Simulation summary

WMo2Si6 (No. 21), (001) slab, 13.2 Å film | PET-OMAD-S+D3(BJ) (machine-learned potential) | γ_surf: 2.74 J/m^2
tetragonal MoB, (110) slab, 4.4 Å film | DFT (PBEsol) | vacuum work function: 4.82 eV
MgSc2S4 (No. 227), neutral S vacancy defect, 28-atom cell | DFT (r2SCAN) | calculated largest spacing between adjacent energy levels near the Fermi level: 1.384 eV | calculated gap between the highest occupied and lowest unoccupied levels: 0.425 eV [experiment: undoped MgSc2S4 (Fd-3m): band gap 3.0 eV (powder, 300 K, optical)]
Mg3ZnO4, film with its surfaces parallel to the (100) planes, about 8 Å thick, with Cu for the outermost Mg | DFT (PBE) | average nearest-neighbour interatomic distance: 2.078 Å | thickness between the outermost atoms: 6.734 Å | substituent–host NN distance in the slab: 1.990 Å
Bi4SeTe5 (P2/m), sheet, 2 layers | r²SCAN+D4 | E_vac − E_CBM: 4.46 eV
Al8C3Si3 (No. 1), neutral C vacancy defect (site 3 of 3), 28-atom cell, from the pure elements | DFT (PBEsol) | formation enthalpy: 1.18 eV
BiSb3Se6, neutral Se vacancy (site 1 of 6) in a sheet, 20-atom cell | DFT (PBE) | E_vac − E_CBM: 4.57 eV
2H-MoSe2, Cr atom occupying a Mo lattice site, 1 in 8 | DFT (PBE) (remark: doubtful: it includes the strain energy of another functional's geometry) | ΔE_sub: 0.78 eV
AlGa2PAs2 (No. 1) | PBE+D3 | electron effective mass: 0.13 m_e
PbAlGaO4 (No. 9) | SevenNet-l3i5 (machine-learned potential) | average volume per atom: 15.3 Å3/atom
Mo4S7Se (Cm) | PET-OMat-S+D3(BJ) (machine-learned potential) | enthalpy of formation: -0.97 eV/atom
W2MoN3 (P-6m2), Sb substituting for W, 1 in 8 | DFT (r2SCAN) | density of states N(E) averaged over approximately EF ± 0.4 eV: 0.290 states/eV per atom
Pt3SSe5 (No. 8), atomically thin sheet, 1 layer | PBE+D3(BJ) | calculated direct gap Eg,dir: 1.366 eV
PtSn4 (No. 68), (001) slab, 9.6 Å film | DFT (r2SCAN) | density of states N(E) averaged over approximately EF ± 0.2 eV: 0.446 states/eV per atom
1T-NbS2 (No. 164) | WC | density of states N(E) averaged over approximately EF ± 0.4 eV: 0.534 states/eV per atom
Hg3S2Se (No. 8) | PBE+D3 | average volume per atom: 27.1 Å3/atom